Computed values

compound  space group  system  experiment  theory  shear modulus [GPa]  tensile modulus [GPa]
Rb$_{2}$K(CO$_{3}$)F  #5  -  -  r²SCAN  13  34
CuFe$_{2}$V$_{3}$O$_{12}$  #2  -  -  r²SCAN+U  34  88
MnPdAs  #62  -  -  r²SCAN  25  69
MnFeAl$_{2}$  #123  -  -  r²SCAN  77  189
LuPdGa  #189  -  -  r²SCAN  50  131
Li$_{2}$Cd$_{2}$O$_{3}$  #166  -  -  r²SCAN  54  142
ZrTi$_{2}$O$_{6}$  #1  -  -  r²SCAN+U  71  188
Ba4N2HBr  R-3m  -  -  r²SCAN  20  50
Er$_{3}$Fe$_{2}$Si$_{3}$  #63  -  -  r²SCAN  75  179
Ti$_{3}$Te$_{4}$  #176  -  -  r²SCAN  29  66
BiAs  #160  -  -  r²SCAN+rVV10  26  66
YCrB4  Pbam  -  -  r²SCAN+rVV10  214  478
CuC$_{4}$H$_{4}$O$_{4}$·H$_{2}$O  #2  -  -  r²SCAN+rVV10  9  23
Ruddlesden–Popper Ba$_{3}$Zr$_{2}$O$_{7}$  -  -  -  r²SCAN  70  179
LiAl$_{5}$S$_{8}$  #216  -  -  r²SCAN  43  110
LiPdH$_{3}$  #221  -  -  r²SCAN  42  109
A15 Ti$_{3}$Au  -  spin polarisation off  -  r²SCAN  77.1  197
Ni$_{7}$GaAs$_{2}$  #139  -  -  r²SCAN  69  184
Ge-I  -  -  shear modulus = 56.46 GPa, Young's modulus = 132 GPa  r²SCAN+rVV10  55.4  133
Mg$_{2}$SiO$_{4}$  #36  -  Mg2SiO4 (Pnma): Young's modulus = 198 GPa (296 K, from the bulk modulus and Poisson's ratio measured by Chung); Mg2SiO4 (α (olivine), Pnma): shear modulus = 81 GPa (300 K)  r²SCAN  103  261
Ag$_{6}$Al  #12  -  -  r²SCAN  29  79
wurtzite AlN  #186  -  shear modulus = 131 GPa (ceramic, average over several tests, plate impact tests), Young's modulus = 300 GPa (wurtzite, ceramic)  r²SCAN  133  329
SrPtGa  #62  spin polarisation off  -  r²SCAN  16.1  45.1
Ruddlesden–Popper Sr$_{3}$V$_{2}$O$_{7}$  -  -  -  r²SCAN  87  221
LiBe$_{4}$Al  #216  -  -  r²SCAN  107  235
TiAlSi  #63  -  -  r²SCAN  99  236
GaF3  R-3c  -  -  r²SCAN  51  110
Ca$_{6}$VO$_{8}$  #225  -  -  r²SCAN  76.8  189
YFe$_{2}$Ge$_{2}$  #139  -  -  r²SCAN  58  149
MnNi$_{2}$  #141  -  -  r²SCAN  85  219
Li2Mn3Si2O8  P1  -  -  r²SCAN+U  29  77
Mg$_{2}$VO$_{3}$  #164  -  -  r²SCAN+U+rVV10  128  309